First-principles data

Crystal, Space group, Case, Method, Remark, Computed band gap [eV], expt.
In2BP3, I-4m2, "-1.5% (001) biaxial strain, out-of-plane dimension fixed", mTASK, -, 1.0, -
Ba2MnO2Cl2, I4/mmm, -, PBEsol+DMFT, not the ground state, 2.8, -
ordered In0.6Ga0.2Al0.2P, Cm, under 4 GPa pressure, HSE06, -, 2.1, -
AlNbO4, P2/c, -, DD-r2SCANH, -, 5.6, -
CaTi2O5, C2, -, Hartree-Fock, -, 12.6, -
orthorhombic germanium monosulfide, Pnma, -, HSE06, -, 1.7, "band gap = 1.56 eV (orthorhombic layered alpha-GeS, 300 K, optical absorption)"
AuCOBr, Pmmn, -, MGGAC, -, 3.5, -
Lu3GeS2, P-3m1, -, HSE06, -, 0.0, -
2H-molybdenum ditelluride, P6_3/mmc, +1.5% uniaxial deformation along [1-100], rev-vdW-DF2, -, 0.6, "unstrained MoTe2 (P63/mmc): band gap = 1.0 eV (indirect, bulk)"
β-Al2TiO5, Cmcm, "+2% uniaxial strain along [001], other dimensions held", HISS, -, 5.6, -
ordered Cd0.5Zn0.5Sn0.5Ge0.5O2, Pm, -, r2SCAN+D3(BJ), -, 0.9, -
SiSb2Te4, R-3m, -, MS-B86bl, -, 0.1, -